First-principles data

Ta₂NbWRu₂ [Cmmm], +3% uniaxial strain along [001] by PBEsol (remark: without LO-TO splitting) => highest Γ-point phonon frequency 240 cm⁻¹
Cs2MgI4 [I4/mmm] by r2SCAN+D3(BJ)-ATM => formation energy per atom -1.76 eV/atom
CsKS [P4/nmm] by PBEsol => C13 15.01 GPa, C33 33.25 GPa, C44 6.38 GPa, Poisson's ratio (Hill) 0.315, polycrystalline longitudinal sound velocity 2.961 km/s, polycrystalline transverse sound velocity 1.539 km/s
Ba₄O₃ [P4̄3m], +1.2% biaxial strain in the (111) plane by HSE06 => computed minimum direct band gap 0.698 eV, strain-induced change in total energy 1.581 meV/atom, mean in-plane stress (negative in compression) 0.659 GPa
Zn₂GaPN₄ [I4̄], +3% biaxial strain in the (001) plane by HSE06 => ε_zz (z normal to the (001) plane) -3.466 %
GaBAsSb [Cc] by HISS => V/N 19.8 Å3/atom
BaMgAg [P4/nmm] by r2SCAN+rVV10 => V/N 31.0 Å3/atom
Mn₃Pt₂ [P4/mmm] by r2SCAN (remark: not the ground state; doubtful) => V/N 15.1 Å3/atom
AlSiO₃ [P3̄1m] by MS-B86bl => formation energy per atom -2.63 eV/atom
Ag₂AuIn [P4/mmm], on the lattice of Pd2AuIn by r2SCAN (remark: without LO-TO splitting) => highest Γ-point phonon frequency 192 cm⁻¹
La₂MnFeO₆ [R3̄] by HSE06 => V/N 11.8 Å3/atom
MnSi₂ [P6₄22] by HSE06 (remark: doubtful: the run may have ended in a false, metastable or unconverged electronic or spin state) => total magnetic moment per atom 0.33 μB/atom
SrSbNO₂ [Ima2] by MACE-MPA-0+D3(BJ) (machine-learned potential) => formation energy per atom -1.57 eV/atom
Ni₂Ga₂Sn [P3̄m1], -1.5% biaxial strain in the (0001) plane by r2SCAN => V/N 14.9 Å3/atom
MoSi2-type Ti₂Pd, +1.5% biaxial strain in the (110) plane by r2SCAN => V/N 16.2 Å3/atom [experimental value: unstrained Ti2Pd (I4/mmm): volume 16.00 Å³/atom (diffraction)]
PbSb2O6-type CaSb₂O₆ [P3̄1m] by PBEsol => lattice constant a 5.277 Å, lattice parameter c 5.020 Å, ρ 5.206 g/cm^3, average nearest-neighbour interatomic distance 2.051 Å, min. Sb–1NN distance 2.008 Å, maximum distance from Sb to its first-shell neighbors 2.008 Å [experimental value: a = 5.241, c = 5.022 Å]
LaBr2Cl [Cmcm] by r2SCAN => polycrystalline transverse sound velocity 1.440 km/s, Debye temperature (elastic) 151.9 K
YSc2GaN4 [Pmm2] by RPA@r2SCAN => formation energy per atom -1.32 eV/atom
BaPdZn₂Ga [Imm2], at 2 GPa by r2SCAN => frequency of the lowest Γ-point optical mode (negative values denote imaginary frequencies) 40.60 cm⁻¹
V₁₀NiPt [P1̄] by r2SCAN => average distance between Ni and its 14 nearest neighbours 2.746 Å
Ba2ZnH6 [P-3m1], +2.4% biaxial strain in the (0001) plane by DSH => computed energy band gap 3.14 eV
K₃Tl₂InI₆ [Cm] by SevenNet-l3i5 (machine-learned potential) => V/N 45.7 Å3/atom
RbAlSi [P6₃/mmc], on the lattice of KAlSi by M05-2X => computed minimum direct band gap 2.638 eV
Na₂RaSnSe₄ [I4̄2m] by r2SCAN => ρ 4.718 g/cm^3, average nearest-neighbour interatomic distance 2.741 Å, lattice constant a 7.632 Å, lattice parameter c 8.539 Å, average distance between Na and its 4 nearest neighbours 2.854 Å